DFT results

Rh₃IrAl₄ in P4/mmm, No. 123 | DFT-PBEsol | elastic modulus C33 338.8 GPa | elastic modulus C44 122.6 GPa | Poisson's ratio (Hill) 0.287 | longitudinal acoustic velocity (polycrystalline average) 6.184 km/s | speed of sound (shear waves, polycrystal) 3.377 km/s | Debye temperature from elastic constants 474.6 K
Na₂InGaSe₄ in Amm2, No. 38 | sX-LDA | computed band-gap energy 1.35 eV
Ca₃CuN₂O in P4/mmm, No. 123, ε_[001] = +1%, uniaxial | DFT (r2SCAN) | average strain perpendicular to the loading direction -0.223 %
C₁₆H₄Br₄N₄ in P-1, No. 2 | r2SCAN+D3(BJ) (remark: doubtful) | average electron effective mass 2.76 m₀
Ga3Al3As4Sb2 in P3m1 | DFT-PBEsol | volume 24.9 Å3/atom
AgCN (silver cyanide) in R3m, No. 160 | r2SCAN+rVV10 | volume 16.7 Å3/atom
Pd₂Pb in P6₃/mmc, No. 194, (0001)-plane biaxial strain: +1% | MS-B86bl (remark: doubtful: the average over energy may be far from the value at the Fermi level itself, and can even change the other way) | density of electronic states g(E) within roughly 0.2 eV on either side of the Fermi level 0.490 states/eV per atom
MnCrB4 in P6/mmm | optB86b-vdW (remark: doubtful: it includes the strain energy of another functional's geometry) | heat of formation -0.31 eV atom⁻¹
V₂MoGe₂ in P4/mbm, No. 127, (110)-plane biaxial strain: +2% | SevenNet-l3i5 (machine-learned potential) (remark: doubtful: it relaxed to a cell whose proportions differ from the given one's by over 8%) | volume 15.0 Å3/atom
C₆H₈O₄ in P1, No. 1, at 3 gigapascals | DFT (r2SCAN) (remark: doubtful: the cell's symmetry or starting geometry may have kept it from a lower structure) | average electron effective mass 2.34 m₀
CuCNSe in P6₃mc, No. 186, cell parameters taken from CuCNS | DFT (LDA) | computed band-gap energy 1.29 eV
Se (selenium) in R-3m, No. 166 | PBEsol+D3 | volume 23.8 Å3/atom [lab value: Se (P21/c): volume 29.81 Å³/atom (299 K, diffraction)]
Ba₂RuBiO₆ in Fm-3m, No. 225 | HSE03 (remark: not the ground state) | net magnetization 0.30 μ_B/atom
In₃AlP₃As in Cm, No. 8, (010)-plane biaxial strain: +2.4% | HSE06@PBE | computed direct band gap 1.171 eV
ordered In₂S₀.₅Te₂.₅ in C2/m, No. 12 | MACE-MPA-0 (machine-learned potential) | Voigt–Reuss–Hill shear modulus 8.70 GPa | Young's modulus E in the Hill approximation 22.31 GPa | Poisson's ratio (Hill) 0.282 | longitudinal acoustic velocity (polycrystalline average) 2.209 km/s | speed of sound (shear waves, polycrystal) 1.217 km/s | Debye temperature from elastic constants 127.3 K
C18H10Te4 in P-1 | SevenNet-0+D3(BJ) (machine-learned potential) | bulk modulus B_0 12 GPa